Computed values

Crystal; Space group; Method; Result
Ni4ScAs2; P4_2/mnm; r2SCAN meta-GGA; "ρ 7.76 g/cm³; energy relative to competing phases -20 meV/atom; E_coh 4.65 eV per atom; DOS(E_F) 0.62 per eV per atom"
ordered ZnSn0.5Si0.5N2; Pc; HSE06 hybrid DFT; calculated VBM–CBM gap 2.9 eV
(010)-oriented MgSc8S14H6Se2 surface; C2; r2SCAN meta-GGA; specific surface energy 0.5 J/m2
SrCaSiO4; P21/c; PBEsol ΔSCF, scaled to measurement; estimated E_abs (Ce³⁺, lowest 4f→5d) 3.88 eV